Calculated properties

CS2 (Cmce), -0.8% biaxial strain in the (001) plane by r2SCAN+D3(BJ) → onset energy of strong light absorption (abs. coeff. 10/μm) 3.394 eV, reflectance at 589 nm 16.95 %, 589 nm refractive index 2.400, extinction coefficient k at 589 nm 0.000, 193 nm refractive index 1.236, extinction coefficient k at 193 nm 0.050
Ti6CoAu (I4/mmm) by r2SCAN+rVV10 → DOS within ~0.2 eV of EF 1.096 states/eV per atom
Ge2Mg3ZnO6 (P4mm) by r2SCAN+rVV10 → volume 14.0 Å³/atom
VWZr2C4 (R-3m) by WC → DOS within ~0.2 eV of EF 0.395 states/eV per atom
Ni4B3 (Pnma), at 3 GPa by GGA-PBEsol → volume 8.1 Å³/atom; vs measured: Ni4B3 (Pnma) at ambient pressure: volume 8.36 Å³/atom (diffraction)
Li2CdGeS3Se (Cm) by HSEsol → theoretical smallest direct gap 3.008 eV
Hf4SnBN4 (I4/m) by MACE-MPA-0 (machine-learned potential) (remark: without LO-TO splitting) → highest-frequency Γ mode without LO–TO splitting 561 cm^-1
Hf2CoIn (P4/mmm), no spin by HISS → DOS within ~0.4 eV of EF 0.577 states/eV per atom
TiCo7 (P-6m2) by vdW-DF2 (remark: doubtful: it includes the strain energy of another functional's geometry) → ΔEf -0.03 eV per atom
Ru6Cu2IrCo6 (Cm), -1.6% [001] uniaxial strain by GGA-PBEsol (remark: not the ground state; doubtful: two programs disagree under PBEsol) → net spin moment 0.41 Bohr magnetons per atom
La4SnSe3 (I4/mmm), uniaxially strained by -2.25% along [110], zero transverse strain by AM05 → DOS within ~0.2 eV of EF 0.441 states/eV per atom
Mg2Cu3SbO6 (R-3c) by GGA-PBEsol → volume 11.9 Å³/atom
TiP-type HfAs, (0001) biaxial strain, ε = +1% by DFT-LDA → volume 19.1 Å³/atom
Sc4ZrAg5 (P4/mmm) by GGA-PBEsol → bulk modulus B 97 GPa
Sr2WTiO6 (C2/m), -0.8% [100] uniaxial strain by HSE → DOS within ~0.2 eV of EF 0.240 states/eV per atom, E_strain 0.590 meV per atom, uniaxial stress (tension positive) -1.950 GPa
Ni2Mo3O8 (P63mc), (0001) biaxial strain, ε = +1% by HSE (remark: doubtful: a label or description may not fit the structure that was computed) → net spin moment 0.31 Bohr magnetons per atom
SrMgZnSi2 (I-4) by r²SCAN → ΔEf -0.35 eV per atom
Pd8Te (I4/mmm), +2.25% [110] uniaxial strain by HSE → theoretical band gap 0.00 eV
AuAgCl5 (C2/m) by GGA-PBEsol (remark: doubtful: the cells may differ in a second way, such as a distortion that only some of them made, so their differences needn't come from the stated change) → DOS within ~0.2 eV of EF 0.185 states/eV per atom
rhombohedral CdSnO3 by GGA-PBEsol → Voigt–Reuss–Hill shear modulus 45.39 GPa, Hill-averaged Young's modulus 123.2 GPa, elastic stiffness constant C11 259.4 GPa, elastic stiffness constant C12 137.9 GPa, elastic stiffness constant C13 95.05 GPa
NaInAs (C2/m), (001) biaxial strain, ε = +0.5% by GGA-PBEsol → volume 24.6 Å³/atom
HfV5Cr2 (I4/mmm) by r²SCAN → DOS within ~0.2 eV of EF 1.550 states/eV per atom, Voigt–Reuss–Hill shear modulus 29.79 GPa, Hill-averaged Young's modulus 84.83 GPa, elastic stiffness constant C11 270.2 GPa, elastic stiffness constant C12 146.3 GPa, elastic stiffness constant C13 142.5 GPa
Pb2ZnS3 (Amm2) by r²SCAN → volume 24.4 Å³/atom
TaMo15 (Pm-3m) by PET-OMAD-S (machine-learned potential) → frequency of the lowest Γ-point optical mode (negative values denote imaginary frequencies) 131.3 cm^-1
In4Al3P6Sb (R3m) by GGA-PBEsol → volume 24.4 Å³/atom
V3Cr3Ge2 (R32), (0001) biaxial strain, ε = +1.6% by PET-OMat-S (machine-learned potential) → volume 12.9 Å³/atom
C14H4Se12 (P-1) by GW (G0W0@r2SCAN) → theoretical smallest direct gap 2.365 eV
Mg3Cd2Zn3O8 (Cm), at p = 6 GPa by GGA-PBEsol (remark: doubtful) → hole effective mass (harmonic mean over directions) 0.815 m_0
Mo2WAl (P4/mmm) by PET-MAD-S 1.6 (machine-learned potential) → elastic stiffness constant C44 83.97 GPa, Poisson's ratio (Hill) 0.340, longitudinal wave speed cL in a polycrystal 5.340 km/s, aggregate shear-wave velocity VS 2.631 km/s, θD^el 353.8 K
C10Br8 (P21/c) by SOGGA → hole effective mass (harmonic mean over directions) 1.729 m_0
C10H14N4O3 (P-1) by HSE06+D3(BJ) → theoretical smallest direct gap 3.767 eV
Rh5Fe (P4/mmm), at p = 15 GPa by rMS-RPBEl (remark: not the ground state) → theoretical band gap 0.00 eV